Simulation summary

DFT-PBEsol predicts that Pd₂PtSn₄ in C2/m has an E_f of -0.53 eV atom⁻¹.

DFT-r2SCAN gives θ-MnN in I4/mmm (+3% uniaxial strain along [110]) a cell volume per atom of 9.3 Å3/atom.

DFT-r2SCAN predicts that CaMgRh₂N₂ in P4/mmm has a density of states N(E) averaged over approximately EF ± 0.2 eV of 0.453 states/eV per atom, a GH of 50.71 GPa, a VRH Young's modulus of 134.4 GPa, an elastic stiffness c11 of 174.0 GPa, an elastic stiffness c12 of 33.98 GPa and an elastic stiffness c13 of 76.48 GPa.

DFT-PBEsol predicts that tetragonal SrZrO3 in I4/mcm has a maximum zone-centre vibrational frequency of the computational cell of 797.7 1/cm.

DFT-PBEsol gives La₃SnC in I4mm a cell volume per atom of 27.5 Å3/atom.

PET-OMat-S (machine-learned potential) predicts that ordered InP₀.₁₂₅As₀.₇₅Sb₀.₁₂₅ in R3m has a GH of 24.42 GPa, a VRH Young's modulus of 62.47 GPa, an elastic stiffness c11 of 83.98 GPa, an elastic stiffness c12 of 30.48 GPa, an elastic stiffness c13 of 26.09 GPa and an elastic stiffness c33 of 91.52 GPa.

DFT-HSE06 gives ordered In₀.₈Al₀.₂P₀.₈As₀.₂ in I4̄m2 a cell volume per atom of 25.1 Å3/atom.

In the lab, VFe (Pm-3m) shows a = 2.91 Å (diffraction). DFT-r2SCAN gives VFe in Pm-3m (remark: doubtful) a lattice parameter a of 2.934 angstrom, a ρ_calc of 7.022 g/cm^3, a mean nearest-neighbour (NN) spacing of 2.541 angstrom and a mean separation ⟨d⟩ between iron and its 8 closest neighbors of 2.541 angstrom.